- V2Se9 (space group C2/c): r²SCAN+rVV10 largest atom-resolved magnetic moment 1.03 μ_B, μ_0M_s 0.00 T, magnetic energy difference ΔE = E_other − E_FM (lowest-energy other order) -135 meV per magnetic atom
- YZnAsS (space group P3m1): HSE06+D3 average volume per atom 21.9 A^3/atom
- WCoB (space group C2/m): r²SCAN mass density 13.80 g/cm^3, cohesive energy per atom 6.61 eV atom⁻¹, DOS at E_F 0.272 per eV per atom; vs lab value: WCoB (Pnma): density = 13.69 g/cm³
- Hf2O10P2 (space group Cmce): r²SCAN average volume per atom 12.2 A^3/atom
- GeMgO3 (space group R3c): HSE06 with spin-orbit coupling difference between the direct and fundamental band gaps (HSE06+SOC) 0.07 eV, SOC-induced band gap narrowing (HSE06) 0.00 eV
- Re3WZr2(10-14) surface (space group R-3): r²SCAN electron work function 4.06 eV
- GdAg7NbV7O8F32 (space group P1): r²SCAN calculated band gap 0.00 eV
- Ga2RhV (space group Pmmn): r²SCAN average volume per atom 14.0 A^3/atom
- AlGdS24Sc22Te12(021) surface (space group Pmm2): r²SCAN+rVV10 surface energy per unit area 0.52 J m-2
- spodumene (AlLiO6Si2): r²SCAN B_0 147 GPa; vs lab value: bulk modulus = 145 GPa (resonant ultrasound spectroscopy)
- AlRuTi2(001) surface (space group Pmma), slab: large: r²SCAN Cl adsorption energy (r2SCAN) -2.05 eV, r2SCAN-calculated adsorption energy E_ads for OH -1.96 eV, E_ads(Cl) − E_ads(OH) (r²SCAN) -0.09 eV
- GdLiMg2Mo6O16 (space group P3m1): r²SCANh formation energy from the elements -2.43 eV atom⁻¹
- GaAlN2 (space group P3m1): r²SCAN formation energy from the elements -1.13 eV atom⁻¹
- AlCuSiTe4 (space group I-4): r²SCAN+rVV10 mass density 5.13 g/cm^3, cohesive energy per atom 3.50 eV atom⁻¹; vs lab value: AlCuSiTe4 (tetragonal): density = 4.86 g/cm³ (calculated from X-ray cell)
- In2W2O7 (space group P21/c): r²SCAN mass density 6.96 g/cm^3, decomposition energy (negative if stable) 67 meV per atom, cohesive energy per atom 5.62 eV atom⁻¹
- NbS3-I: HSE06 calculated smallest direct gap 1.40 eV, calculated E_g (with SOC) 1.09 eV; vs lab value: band gap = 1.0 eV (photoconduction edge); NbS3 (type II, P21/m): band gap = 0.38 eV (Peierls gap 2Δ of the charge-density-wave state)
- Be2IrTi (space group Fm-3m): r²SCAN average volume per atom 11.3 A^3/atom
- Ag6CV2 (space group P-3m1): r²SCAN mass density 9.24 g/cm^3, decomposition energy (negative if stable) 67 meV per atom, cohesive energy per atom 3.91 eV atom⁻¹, DOS at E_F 0.43 per eV per atom
- Lu2O6Si (space group C2/c): r²SCAN average volume per atom 12.1 A^3/atom
- B6MnRe2 (space group Cmcm), isolated Cu impurity: r²SCAN Cu solution energy E_sol 1.86 eV, Cu solution enthalpy at saturation 1.86 eV, Cu solute misfit volume ΔV 2.7 Å3, change in heat of solution ΔH_sol on going from the elemental reference to saturation 0.00 eV
- KN18Si6TaW6 (space group C2/m): r²SCAN net spin moment 0.00 μB/atom
- Ta3VNi2 (space group Fmm2): r²SCAN formation energy from the elements -0.18 eV atom⁻¹
- B8Hf5Tl2 (space group P-6m2): r²SCAN elongation of the crystal's equilibrium form 1, area fraction of the dominant facet family in the Wulff shape 84 %, weighted surface energy of the Wulff shape 0.58 J m-2
- LaSCl (space group P4/nmm): r²SCAN average volume per atom 27.4 A^3/atom; vs lab value: LaSCl (Pbcm): volume = 28.01 Å³/atom (diffraction)
- ordered Hf0.4Zr0.6Ge (space group Pnma): r²SCAN net spin moment 0.00 μB/atom
- Al2CaN4Si (space group P3121): r²SCAN B_0 183 GPa
- CdZn3S4 (space group I-42m): r²SCAN average volume per atom 20.9 A^3/atom
- B3O6Sb (space group P212121): HSE06 calculated smallest direct gap 6.17 eV
- B7Ga24N32Ta (space group P1): HSE06 average volume per atom 10.5 A^3/atom
- Co2NaNd2Si2 (space group I4/mmm): PBEsol mass density 5.42 g/cm^3, decomposition energy (negative if stable) 31 meV per atom, DOS at E_F 0.76 per eV per atom
- K2S2O7 (space group C2/c): r²SCAN stabilisation energy of the self-trapped hole relative to the delocalised hole 1.13 eV, hole polaron level above the VBM 2.73 eV, depth of the self-trapped hole level on O 2.73 eV
- Ba3PbZrS6 (space group R-3c): r²SCAN net spin moment 0.00 μB/atom